Calculated properties

Al₂GaInN₄ (Cm, monoclinic) by DFT-PBE -> volume 12 Å³/atom
WPbSe₄ (I4₁/a, tetragonal) by DFT-PBEsol -> volume 28 Å³/atom
bismuth scandate (BiScO₃) (P4mm, tetragonal), at 12 GPa by DFT (LDA) -> volume 12 Å³/atom [lab value: BiScO3 (C2) at ambient pressure: volume 13.73 Å³/atom (diffraction)]
Mn2CoNi (P2/m) by DFT-PBEsol -> volume 10 Å³/atom